DFT (PBE) gives WSiC2 [Cm, monoclinic] (ε_[100] = +1%, uniaxial) (remark: doubtful: the average over energy may be far from the value at the Fermi level itself, and can even change the other way) a density of states within about 0.4 eV of the Fermi level of 0.339 states/eV per atom.

DFT (PBEsol) predicts that Bi2Pd4ZrCa [R-3m, rhombohedral] (+1.5% equibiaxial strain in (0001)) has a density of states within about 0.2 eV of the Fermi level of 0.267 states/eV per atom, an energy relative to the unstrained cell of 5.072 meV/atom and a mean in-plane stress, positive in tension of 2.675 GPa.

rSCAN gives ZnHg2SeTe2 [I-4m2, tetragonal] (remark: doubtful: it includes the strain energy of another functional's geometry) a formation energy of -0.35 eV per atom.

DFT (r2SCAN) predicts that manganese metasilicate (MnSiO3) [R-3, rhombohedral] (fixed MnGeO3 cell) has a mean distance to the nearest neighbour of 1.893 Å and a mean distance from the Si site to its 6 nearest neighbours of 1.852 Å.

PET-OMat-S (machine-learned potential) predicts that Ta6GaAl [Pm-3] has a shear modulus (Hill average) of 43.89 GPa, a Young's modulus (Hill average) of 121.8 GPa, an elastic constant C11 of 228.4 GPa, an elastic constant C12 of 155.2 GPa and an elastic constant C44 of 49.55 GPa.

GFN1-xTB (tight binding) predicts that W2SSe3 [Pmn21, orthorhombic] ([100]–[010] shear strain: +5.4%) has an energy relative to the unstrained cell of 2.483 meV/atom and a shear stress of 0.709 GPa.

rev-vdW-DF2 gives TaSiC2 [Pm, monoclinic] (ε_[001] = -2.25%, uniaxial) a density of states within about 0.4 eV of the Fermi level of 0.335 states/eV per atom.

r2SCAN+rVV10 gives indium niobate (InNbO4) [I-4m2, tetragonal] a computed band gap of 2.42 eV.

DFT (PBEsol) gives VTiP4O14 [P1, triclinic] (+2% equibiaxial strain in (001)) a computed band gap of 0.00 eV.

PET-OMat-S (machine-learned potential) gives Ti3ZrO8 [C222, orthorhombic] ((100) biaxial strain, ε_∥ = +2.4%, ε_⊥ = 0) an energy relative to the unstrained cell of 15.99 meV/atom and a mean in-plane stress, positive in tension of 8.194 GPa.

DFT (PBE) gives SnGa2Te4 [I-4m2] (at 4 GPa) a volume of 27.6 Å³ per atom.

LDA (VWN) predicts that 1T-SnSe2 [P-3m1] (-2.25% uniaxial strain along [1-100]) (remark: doubtful: the gap is so narrow that the bands may be crossed or inverted) has a computed smallest direct gap of 0.818 eV. When unstrained SnSe2 (CdI2 type, P-3m1) is measured, the smallest direct gap is 1.97 eV (single crystal, 77 K, allowed direct transitions, optical absorption edge).

r2SCAN+rVV10 gives orthorhombic NiTiSi (+3% equibiaxial strain in (001)) a density of states within about 0.4 eV of the Fermi level of 0.529 states/eV per atom.

DFT (PBE) predicts that MgCd3O4 [P3m1] (-0.5% uniaxial strain along [0001]) has a volume of 15.9 Å³ per atom.

rSCAN predicts that ZnMgSi2O6 [Cm, monoclinic] (fixed MgZnGe2O6 cell) has a mean electron effective mass of 0.35 electron masses.

PET-MAD-S 1.6 (machine-learned potential) gives NbTa3O10 [Amm2, orthorhombic] (at a pressure of 4.5 GPa) (remark: without LO-TO splitting) a highest zone-center phonon frequency of 1034 cm⁻¹.

PW91 gives CrHfCSi [R3m, rhombohedral] (at a pressure of 6 GPa) a density of states within about 0.2 eV of the Fermi level of 0.528 states/eV per atom and a mean Fermi velocity of 2.346 10⁵ m/s.

GFN1-xTB (tight binding) gives In6P5As [C222, orthorhombic] (+2.4% equibiaxial strain in (001)) an energy relative to the unstrained cell of 6.767 meV/atom and a mean in-plane stress, positive in tension of 1.674 GPa.

DFT (PBEsol) predicts that SnSi3 [P-3m1, trigonal] (-0.5% equibiaxial strain in (10-10)) has a lowest optical phonon at the zone centre (negative if imaginary) of 44.74 cm⁻¹.

DFT (LDA) predicts that CoNiGe4 [R-3m] (-0.5% uniaxial strain along [0001]) has a volume of 14.3 Å³ per atom.

DFT (LDA) gives MnFe3Co2Ni2 [Fmmm] (+2% biaxial strain in the (001) plane, other dimensions held) a net magnetic moment of 2.03 μB per atom.

DFT (r2SCAN) predicts that Mg4CaBaP4 [P2/m, monoclinic] (+3% equibiaxial strain in (100)) has a volume of 24.4 Å³ per atom.

DFT (LDA) gives SrMnPb2 [I4/mmm] (remark: not the ground state) a volume of 27.1 Å³ per atom.

PET-OMat-S (machine-learned potential) gives Hg3BeO4 [I-42m, tetragonal] (remark: without LO-TO splitting) a highest zone-center phonon frequency of 626 cm⁻¹.

rigid-ion Morse (force field) predicts that ZrO2 [Pca21] (-1.2% uniaxial strain along [001]) has an energy relative to the unstrained cell of 2.238 meV/atom and a uniaxial stress, positive in tension of -5.204 GPa.

DFT (PBEsol) gives Ta3NbV2N6 [P321] (-0.8% biaxial strain in the (0001) plane) a lattice constant a of 5.061 Å, a lattice constant c of 5.636 Å, a density of 10.91 g/cm³, a mean distance to the nearest neighbour of 2.038 Å, a shortest distance from V to its first shell of neighbours of 2.089 Å and a longest distance from V to its first shell of neighbours of 2.100 Å.

MACE-MPA-0 (machine-learned potential) gives AlCdNi6C2 [P4/mmm, tetragonal] a volume of 11.1 Å³ per atom.

MACE-MPA-0 (machine-learned potential) predicts that TiZr2HfSi4 [Pmm2, orthorhombic] has a volume of 17.2 Å³ per atom.

GFN1-xTB (tight binding) gives an ultrathin sheet of NbSSe (remark: without LO-TO splitting) a highest zone-center phonon frequency of 327 cm⁻¹.

MACE-MPA-0 (machine-learned potential) predicts that SnGeSi10 [Cm] has a volume of 21.8 Å³ per atom.

AM05 predicts that CsCl-type nickel monoaluminide has a bulk modulus of 173 GPa. Experiment gives it a bulk modulus of 158 GPa.

SCAN gives NiCaOS [Pmmm, orthorhombic] a density of states within about 0.2 eV of the Fermi level of 0.201 states/eV per atom, a mean Fermi velocity of 5.354 10⁵ m/s, a spin polarisation near the Fermi level of -22.80 % and a largest spin moment on one atom of 1.040 μB.